Calculated properties

DFT (PBEsol) predicts that Zn4S3Se (P3m1, #156) has a lowest zone-centre optic mode frequency (negative when imaginary) of 45.81 cm⁻¹.

PBE0@PBE predicts that zinc-blende SiGe (F-43m, #216) has a calculated smallest direct gap of 3.175 eV.

DFT (PBE) predicts that a two-dimensional structure of Mo2NbS3Se3 (+0.5% in-plane biaxial strain) has a ⟨d_NN⟩ of 2.465 Å, a vertical distance between the top and bottom atoms of 3.480 Å, a shortest S–X distance (X in the first shell) of 2.401 Å and a largest S–ligand distance in the first coordination shell of 2.471 Å.

DFT (PBEsol) gives Mo5W3N8 (P-3m1, #164) (biaxially strained by -2% in the (0001) plane) a calculated E_g of 0.00 eV.

When Pt2Si (I4/mmm) is measured, the volume is 15.49 Å³/atom (diffraction). DFT (PBEsol) gives Pt2Si (Pnma, #62) a mean atomic volume of 14.5 Å3/atom.

PBE+D3(BJ) predicts that Mo4S3Te5 (Pm, #6) has a hole conductivity effective mass (directional harmonic mean) of 2.645 m0.

DFT (PBEsol) gives CaGe2 (Cmmm, #65) a theoretical density of 4.476 g cm⁻³, a ⟨d_NN⟩ of 2.664 Å, a length of lattice vector a of 4.739 Å, a b-axis lattice constant of 6.896 Å, a unit-cell edge length c of 4.208 Å and a shortest Ca–X distance (X any atom) of 3.054 Å.

DFT (PBE) gives PtRu3 (Imm2, #44) (biaxially strained by +0.75% in the (001) plane) a mean atomic volume of 14.4 Å3/atom.

MS2 predicts that MoZrC2 (P4/mmm, #123) (biaxially strained by +0.75% in the (001) plane) has a density of states N(E) averaged over approximately E_F ± 0.2 eV of 0.424 states/eV per atom and an average Fermi velocity of 6.313 10⁵ m/s.

DFT (PBE) gives MoW2N3 (Amm2, #38) (biaxially strained by +1.5% in the (010) plane) a largest N–ligand distance in the first coordination shell of 2.276 Å and a strain component in the direction normal to (010) of -0.971 %.

PET-MAD-S 1.6 (machine-learned potential) gives Hf3Co2Si3 (Cmcm) (+2% biaxial strain in the (001) plane, other dimensions held) an energy relative to the unstrained structure of 13.27 meV per atom and a mean biaxial stress (tension positive) of 6.850 GPa.

HSE06@PBE predicts that Zn3CdMg2O6 (P3m1, #156) (biaxially strained by +1% in the (0001) plane) has a calculated E_g of 1.94 eV.

Measurements on unstrained NbSi2 (P6222) find a band gap of 0 eV (a metal, no gap). DFT (PBEsol) predicts that C40 NbSi2 (P6422) (-3.6% biaxial strain in the (0001) plane, other dimensions held) has a calculated E_g of 0.00 eV.

r2SCAN meta-GGA predicts that a sheet of BiSbSe3 (+1.2% biaxial strain in its plane) has a calculated smallest direct gap of 1.237 eV.

When Si3N4 (P63/m) is measured, the volume is 10.39 Å³/atom (200 K, diffraction). r2SCAN meta-GGA gives beta-Si3N4 (relaxed from P63) a mean atomic volume of 10.4 Å3/atom.

DFT-LDA gives SnReS4 (P-6m2) a density of states N(E) averaged over approximately E_F ± 0.2 eV of 0.390 states/eV per atom.

TPSS gives SiO2 (P6222) (remark: doubtful) a hole conductivity effective mass (directional harmonic mean) of 2.683 m0.

DFT (PBEsol) gives TiZrSr2O6 (P4mm, #99) a calculated smallest direct gap of 2.550 eV.

DFT (PBE) predicts that TiMoN (I-4m2) has a density of states N(E) averaged over approximately E_F ± 0.4 eV of 0.600 states/eV per atom.

WC predicts that TaNb3N4 (R-3m) has a density of states N(E) averaged over approximately E_F ± 0.2 eV of 0.457 states/eV per atom.

r2SCAN+D3(BJ) gives Ca4CI4 (I4/mmm, #139) (at a pressure of 4.5 GPa) a calculated E_g of 0.22 eV.

In experiments on Re3B (Cmcm), the volume is 12.21 Å³/atom (diffraction). WC gives Re3B (Cmcm, #63) a mean atomic volume of 12.3 Å3/atom.

MACE-MPA-0 (machine-learned potential) gives TaAlCr2Se6 (R3, #146) a mean atomic volume of 21.0 Å3/atom.

SevenNet-l3i5 (machine-learned potential) predicts that CrSr3N3 (P63/m, #176) (uniaxially strained by +2% along [0001]) has a mean atomic volume of 20.8 Å3/atom.